First-principles data

Task: estimate the DFT (PBEsol) result for TiV2B4 (Immm).
Answer: ΔEf -0.98 eV/atom

Q: What does DFT (r2SCAN) give for ordered PtSn₀.₅Ge₀.₅ (P-6m2, No. 187)?
A: The net magnetization is 0.00 μB/atom.

Q: What does DFT (r2SCAN) give for the (10-10) surface of La3TaS7 (P63)?
A: The ionization potential (IP) is 5.87 eV.

Task: estimate the DFT (r2SCAN) result for the (311) surface of Ti8W17Al7 (Fm-3m).
Answer: surface energy γ 2.80 J/m²

Q: What does r2SCAN+rVV10 with independent particles and HSE06's gap give for Rb₂GdScO₄ (P-31m, No. 162) (gap: HSE06, wavelength: 589, thickness: 500)?
A: The difference in optical absorption threshold between polarizations is 0.24 eV, the α(589 nm) is 0.00 per μm, the photovoltaic efficiency limit for an absorber thickness of 500 nm is 0.0 %, the ε∞ (IPA) is 3.55 and the Abbe number (νd) is 39.8.

Q: What does DFT (r2SCAN) give for Sc4Hf4C6Bi (P2/m)?
A: The average volume per atom is 16.0 Å^3/atom.

Task: estimate the an optimally tuned hybrid with spin-orbit coupling result for β-cadmium diphosphide (P4₃2₁2, No. 96).
Answer: calculated VBM–CBM gap 2.20 eV
When CdP2 (P43212) is measured, the band gap is 2.02 eV (single crystal, 293 K).

Task: estimate the r2SCAN+rVV10 result for SnGe6Si (R3m).
Answer: density 5.10 g/cm³, decomposition energy (negative if stable) 49 meV atom⁻¹ and energy of cohesion 4.03 eV/atom